When sulphuric acid in No. 15 is calculated with rVV10, the calculated minimum vertical band gap is 5.996 eV.
We ran r2SCAN on LaMoN₃ in No. 26 (-1.6% strain applied along the [010] axis) and found that its lattice parameter a is 3.936 Å, its cell length b is 5.663 Å, its c-axis length is 5.928 Å, its density is 6.960 g/cm3, its mean NN distance is 1.985 Å and its shortest Mo–neighbor distance in the first coordination shell is 1.802 Å.
We ran BEEF-vdW on YPd in No. 63 and found that its V/N is 22.9 Å3/atom.
When SrAsH in No. 11 is calculated with AFQMC, the E_coh is 3.147 eV/atom.
When Ca₂ScNbO₆ in No. 225 is calculated with AK13 (remark: doubtful), the direction-averaged hole mass mh (harmonic mean) is 1.536 mₑ.
We ran r2SCAN+rVV10 on MoV₂S₆ in No. 148 ([11-20] axis strained by +2.4%, remaining dimensions unchanged) and found that its min. optical phonon freq. at Γ (imag. as negative) is -79.54 cm-1.
We ran r2SCAN on MgS₂ in No. 205 (-1% biaxial strain parallel to (001)) and found that its energy difference ΔE with respect to the unstrained lattice is 1.806 meV per atom and its mean in-plane stress σ∥ (positive = tensile) is -1.489 GPa.
We ran PBEsol on V3Mo in Immm and found that its min. optical phonon freq. at Γ (imag. as negative) is 210.9 cm-1, its λe-ph is 0.756 and its electron MFP at 300 K is 3.228 nm.
When PtNi2Co3 in P4/mmm is calculated with r2SCAN+rVV10, the total magnetic moment per atom is 1.26 μB/atom.
When HfZr3C4 in Cmmm is calculated with LDA, the V/N is 12.3 Å3/atom.
We ran PBEsol on ScTaGa in P4/nmm and found that its c44 is 55.55 GPa, its ħω_p (directional average) is 3.633 eV, its intraband plasma energy for polarisation parallel to the basal plane is 4.354 eV, its ωp ∥ c is 1.299 eV, its direction-averaged ρλ is 18.66 10⁻¹⁶ Ω m² and its ρλ perpendicular to the c-axis is 13.38 10⁻¹⁶ Ω m².
We ran optB88-vdW on H₂HgF₄ in No. 12 and found that its calculated minimum vertical band gap is 2.791 eV.
When Ca₃MgO₄ in No. 65 (+0.8% strain applied along the [001] axis) is calculated with PBEsol, the energy difference ΔE with respect to the unstrained lattice is 0.476 meV per atom and the stress along the uniaxial loading direction (positive for tension) is 1.514 GPa.
We ran r2SCAN on KBa₂ReO₆ in No. 225 and found that its V/N is 16.1 Å3/atom.
When Zr₂PdBi₃ in No. 115 is calculated with HISS, the density of states within about 0.2 eV of the Fermi energy is 0.407 states/eV per atom.
We ran MACE-MPA-0+D3(BJ) (machine-learned potential) on ZnAl₂GeO₆ in No. 164 and found that its enthalpy of formation is -2.34 eV/atom.
We ran r2SCAN+D3(BJ) on Mg₃ZnSe₄ in No. 166 and found that its V/N is 19.7 Å3/atom.
When Ba₂ZrSnO₆ in No. 148 is calculated with PBEsol, the calculated bandgap energy is 4.16 eV. Experimentally, BaZr0.5Sn0.5O3 (alloy, Pm-3m) has a band gap of 4.2 eV (UV-vis diffuse reflectance at room temperature).
We ran MACE-MPA-0 (machine-learned potential) on Ba₂IrH₅ in No. 107 and found that its c44 is 16.12 GPa, its Poisson's ratio (Voigt–Reuss–Hill average) is 0.289, its longitudinal sound speed in the polycrystalline material is 3.158 km s⁻¹, its polycrystalline transverse sound velocity is 1.721 km s⁻¹ and its Debye temperature derived from elastic moduli is 223.0 K.
We ran optB88-vdW on Rh₂Cu₃ in No. 166 (+1% biaxial strain parallel to (0001)) and found that its density of states within about 0.2 eV of the Fermi energy is 0.912 states/eV per atom.
We ran LDA on Rb₂NaIrO₆ in No. 225 (remark: doubtful: the gap is so narrow that the bands may be inverted) and found that its average electron effective mass is 0.81 mₑ.
We ran r2SCAN on TiTaCu in P4/nmm (at 9 GPa) and found that its min. optical phonon freq. at Γ (imag. as negative) is 106.8 cm-1.
We ran r2SCAN on InAl₃PAs₃ in No. 25 (at p = 2 GPa) and found that its maximum first-shell bond length around arsenic is 2.583 Å and its relative volume change is -2.512 %.
We ran PBEsol on Hf₂N₂S in No. 71 and found that its calculated bandgap energy is 2.10 eV.
We ran HSE06 on Al₈NP₇ in No. 115 and found that its calculated minimum vertical band gap is 1.695 eV.
When Nb₂Re₃ in No. 12 is calculated with r2SCAN, the density is 15.58 g/cm3, the mean NN distance is 2.709 Å, the lattice parameter a is 13.06 Å, the cell length b is 4.460 Å, the c-axis length is 2.751 Å and the lattice parameter β (conventional cell) is 97.90 degrees. Measurements on Nb0.4Re0.6 (alloy, α-Mn type, I-43m) find a density of 15.3 g/cm³.
When Cd₃Zn₂Se₃STe in No. 8 is calculated with r2SCAN, the V/N is 26.6 Å3/atom.
When Zn5OSe4 in I-4m2 is calculated with optB86b-vdW, the average electron effective mass is 0.08 mₑ.
We ran PBEsol on Sr2As2O2S3 in C2/m and found that its V/N is 19.7 Å3/atom.
We ran PET-OMat-S (machine-learned potential) on plutonium(III) chloride in No. 176 and found that its V/N is 25.7 Å3/atom. When it is measured, the volume is 24.99 Å³/atom (diffraction).
We ran PBEsol on SrCa₃Rh₄Sn₄ in No. 107 and found that its density of states within about 0.4 eV of the Fermi energy is 0.648 states/eV per atom, its GH is 30.08 GPa, its aggregate Young's modulus Y (VRH) is 77.28 GPa, its Γ-point frequency of the computational cell's topmost phonon branch is 208.2 cm-1, its enthalpy of mixing ΔH_mix from the P4/nmm end members SrRhSn and CaRhSn is 4.461 meV per atom and its Poisson's ratio (Voigt–Reuss–Hill average) is 0.284.
When matlockite-type BaFI is calculated with LDA, the enthalpy of formation is -3.21 eV/atom.